rubidium thulium double tungstate [P-3m1, no. 164] / HSE06 (remark: 4f levels left out) / computed least direct gap: 6.38 eV / computed band gap with spin-orbit coupling: 6.17 eV
pyrochlore Pt2Lu2O7 / HSE06 / computed least direct gap: 3.87 eV / computed band gap with spin-orbit coupling: 3.29 eV / density: 11.10 g/cm³ / energy above competing phases: -134 meV/atom
Zn4Se3S [R3m, no. 160] / HSE06 / computed least direct gap: 2.53 eV / computed band gap with spin-orbit coupling: 2.40 eV
manganese metagermanate ilmenite / HSE06 / computed least direct gap: 3.74 eV / density: 5.60 g/cm³ / energy above competing phases: 9 meV/atom; vs experimental value: MnGeO3 (orthopyroxene, Pbca): density = 4.777 g/cm³ (calculated from lattice constants, X-ray diffraction)
CdInSbTe [R3m] / r2SCAN / computed least direct gap: 0.46 eV
Bi2MgSnO6 [R3] / HSE06 / computed least direct gap: 4.43 eV / computed band gap with spin-orbit coupling: 3.72 eV
O3-ScNaO2 / r2SCAN / computed least direct gap: 5.25 eV
LiGe2N3 [Cmc21, no. 36] / HSE06 / computed least direct gap: 4.38 eV; vs experimental value: band gap = 4.16 eV
Cd4ZnSe5 [R3m] / HSE06 / computed least direct gap: 1.54 eV / computed band gap with spin-orbit coupling: 1.40 eV
La2TaNbP4O24S2 [P1, no. 1] / HSEsol / computed least direct gap: 4.28 eV / computed band gap with spin-orbit coupling: 4.27 eV / density: 3.53 g/cm³ / energy above competing phases: 63 meV/atom
SnCdCu2Se2S2 [C2, no. 5] / HSE06 / computed least direct gap: 0.95 eV / computed band gap with spin-orbit coupling: 0.92 eV / density: 5.21 g/cm³ / energy above competing phases: 3 meV/atom
SbSiTe3 [R-3] / HSE06 / computed least direct gap: 0.71 eV; vs experimental value: band gap = 0.6 eV (powder, optical absorption edge)